Compound & Symmetry & Case & Method & Remark & Electron affinity χ [eV] & observed \\
\hline
Ni-diopside (CaNiSi2O6) & - & (110) surface, O (out of SiO2) termination above SiO (out of SiO2) and O, from the bulk band edges & HSE & - & 2.76 & - \\
Ag3SbF12 (1-10) surface & P-1 & F termination above F and F, from the bulk band edges & HSE & - & 7.35 & - \\
TiGe2O6 (11-1) surface & C2/c & O termination above Ge, from the bulk band edges & HSE & - & 4.28 & - \\
PbIn2S4 (001) surface & Pnma & S termination above PbS, from the bulk band edges & r²SCAN & - & 4.39 & - \\
CuZn2(AsO4)2 & P-1 & (011) surface, ending in Zn over O, from the bulk band edges & r²SCAN & - & 5.17 & - \\
BiTaO4 (010) surface & Pnc2 & O termination above O and BiTa, from the bulk band edges & HSE & - & 2.92 & - \\
ordered CuGa0.5Al0.5Te2 (103) surface & I-42m & a half layer of Cu termination above Te and Al, from the bulk band edges & HSE & - & 4.04 & - \\
AlCr3VS8 (12-32) surface & R3m & CrS2 (out of CrVS4) termination above CrS2 (out of Cr2S3) and Al, from the bulk band edges & r²SCAN & - & 5.38 & - \\
cubic Ag3PO4 (211) surface & - & O termination above Ag, from the bulk band edges & r²SCAN & - & 5.87 & - \\
β-Ga2Se3 & Cc & (010) surface, ending in Se over GaSe, from the bulk band edges & r²SCAN & - & 4.02 & - \\
Sr2Cu(PO4)2 (310) surface & C2/m & 2 O termination above O, from the bulk band edges & r²SCAN & - & 5.09 & - \\
Sm2OS2 (10-2) surface & P2_1/c & S termination above Sm, from the bulk band edges & HSE & 4f levels left out & 2.69 & - \\
AgF (10-11) surface & P6_3/mmc & a half layer of F termination above Ag, from the bulk band edges & HSE & - & 5.80 & - \\
Ag2P2O7 (110) surface & C2/m & 2 O termination above Ag, from the bulk band edges & HSE & - & 5.43 & - \\
AlNb4Te4Se4 (111) surface & F-43m & Nb termination above 3 Se, from the bulk band edges & r2SCAN+rVV10 & - & 3.70 & - \\
BaMnO2Se (131) surface & Cmcm & MnO termination above O, from the bulk band edges & r²SCAN & - & 4.15 & - \\
MgZn4O5 & P3m1 & (10-10) surface, ending in Mg2Zn3O5 over Zn5O5, from the bulk band edges & r²SCAN & - & 4.15 & Zn0.8Mg0.2O (P63mc): electron affinity = 3.7 eV (film, UPS and UV-vis Tauc gap) \\
RbSbF6 (01-12) surface & R-3 & F termination above F, from the bulk band edges & HSE & - & 3.64 & - \\
ordered In0.125Ga0.875N (001) surface & Cm & Ga2N termination above N, from the bulk band edges & r²SCAN & - & 4.16 & - \\
AgCd2InSe4 (001) surface & I-42m & a half layer of Cd termination above 2 Se, from the bulk band edges & HSE & - & 4.58 & - \\
CaMn2Bi2 (10-1) surface & P2_1/m & Bi termination above Mn, from the bulk band edges & r²SCAN & - & 3.54 & - \\
Sr3Ti2O5F4 (001) surface & I4/mmm & F termination above Sr, from the bulk band edges & HSE & - & 3.33 & - \\
Ca2LaRuO6 (10-1) surface & Pc & O termination above O, O and Ca, from the bulk band edges & r²SCAN & - & 3.69 & - \\
La4O4Se2S & Amm2 & (100) surface, ending in half a plane of LaO over Se, from the bulk band edges & r²SCAN & - & 2.79 & - \\
rhombohedral LaAlO3 (11-20) surface & - & 2 O termination above O, from the bulk band edges & HSE & - & 2.17 & - \\
TeO3 (100) surface & Pnna & 2 O termination above O, from the bulk band edges & r²SCAN & - & 7.99 & - \\
Li2BeF4 & R-3 & (11-20) surface, ending in half a plane of F over 2 F and Li2Be, from the bulk band edges & r²SCAN & - & 1.20 & - \\
MoSeS (0001) surface & P-3m1 & Se termination above Mo, from the bulk band edges & HSE & - & 3.76 & - \\
ScVO4 (001) surface & Cmcm & a half layer of Sc termination above O, from the bulk band edges & r²SCAN & - & 3.49 & - \\
Co3Se4O10Cl2 (010) surface & C2/m & 3 O termination above Co, from the bulk band edges & r2SCAN+U & - & 3.64 & - \\
ordered In0.5Al0.5As (01-18) surface & R3m & InAlAs termination above As, from the bulk band edges & HSE & - & 3.84 & - \\
CeTeCl (101) surface & Pnma & Cl termination above Ce, from the bulk band edges & r2SCAN+rVV10 & - & 4.21 & - \\